DFT (PBEsol) gives AsCu3O2Se2 (space group C2, #5) a lowest zone-center optical phonon frequency (negative if imaginary) of 52.99 1/cm.

r2SCAN meta-GGA predicts that LuScTe (space group P4/nmm) has a phonon-limited basal-plane resistivity at 300 K of 36.61 μΩ cm, a phonon contribution to the c-axis resistivity at 300 K of 54.11 μΩ cm, a total EPC strength λ of 0.334 and a mean free path le of conduction electrons at 300 K of 4.500 nm.

WC gives BaCdTe2 (space group I-4m2, #119) (remark: doubtful) a me* of 0.31 m₀.

HSE12 gives Ni3Pt (space group R-3m, #166) a mean atomic volume of 12.9 Å3/atom.

HISS gives Au2V (space group I4/mmm, #139) (remark: not the ground state; doubtful) a bulk elastic modulus of 109 GPa.

DFT-LDA gives B4InNP4 (space group R3m, #160) a hole eff. mass (directional harmonic avg.) of 0.429 m₀.

Stillinger-Weber (force field) gives CdHg2Se6Zn3 (space group P1, #1) a bulk elastic modulus of 59 GPa.

DFT (PBEsol) gives NbNi2 (space group I4/mmm) a formation energy from the elements of -0.27 eV atom⁻¹.

DFT (PBEsol) predicts that SSbSc (space group P4/nmm, #129) has a bulk elastic modulus of 67 GPa.

BEEF-vdW gives AgCl3Li2 (space group Immm, #71) a me* of 0.49 m₀.

PET-MAD-S 1.6 (machine-learned potential) gives ordered AgIn0.75Ga0.25O2 (space group P-3m1, #164) (remark: without LO-TO splitting) an ω_max(Γ) of 643 1/cm.

MACE-MPA-0 (machine-learned potential) predicts that In2S (indium(I) sulfide) (space group P-3m1, #164) has a mean atomic volume of 26.5 Å3/atom.

PET-OMat-S (machine-learned potential) gives HfNb2TaC4 (space group Pmm2) (remark: without LO-TO splitting) an ω_max(Γ) of 640 1/cm.

HSE06 hybrid DFT gives Cl3K2Tl (space group Immm, #71) (+1% biaxial strain in the (100) plane) a maximum distance from Tl to its first-shell neighbors of 3.256 Å and an ε⊥ (normal to the (100) plane) of -0.843 %.

PET-OMAD-S+D3(BJ) (machine-learned potential) predicts that Bi3GaSe6 (space group R3m, #160) has a formation energy from the elements of -0.38 eV atom⁻¹.

HSE06+BSE predicts that CLaLuN2O2 (space group P3m1, #156) (remark: doubtful) has a binding energy of the lowest Q = 0 exciton of 0.753 eV and a n_BSE(589 nm) of 2.090.

r2SCAN meta-GGA gives ordered Sr0.25Ba0.75S (space group R-3m, #166) (on the lattice of SrPb3S4) an average nearest-neighbor distance of 2.985 Å and a mean bond length between the Ba site and its 6 nearest neighbours of 3.031 Å.

PET-OMAD-S (machine-learned potential) predicts that ordered AlP0.5As0.25Sb0.25 (space group P-42m, #111) has a formation energy from the elements of -0.38 eV atom⁻¹.

vdW-DF-cx predicts that SrZn5 (space group P6/mmm, #191) has an average DOS within approximately ±0.2 eV of the Fermi level of 0.380 states/eV per atom.

r2SCAN meta-GGA gives Au2MgMnN2Pd4 (space group I4/mmm, #139) (remark: not the ground state) an average DOS within approximately ±0.2 eV of the Fermi level of 0.326 states/eV per atom, a degree of spin polarisation around EF of 0.92 % and a highest spin magnetic moment among all atomic sites of 3.333 Bohr magnetons.

DFT-LDA gives ordered Sn0.4Si0.1Ge0.5 (space group Imm2, #44) (-3% biaxial strain in the (010) plane) a mean atomic volume of 25.7 Å3/atom.

PET-MAD-S 1.6 (machine-learned potential) gives GeIn2MgN4 (space group I-4, #82) a bulk elastic modulus of 145 GPa.

MS2 predicts that hexagonal close-packed aluminum has a mean atomic volume of 16.4 Å3/atom. Experimentally, Al (Fm-3m) has a volume of 16.60 Å³/atom (diffraction).

HISS gives Eu2Cu2SiGe (space group P-6m2) (remark: doubtful: it relaxed to a cell whose proportions differ from the given one's by over 8%; without LO-TO splitting) an ω_max(Γ) of 285 1/cm.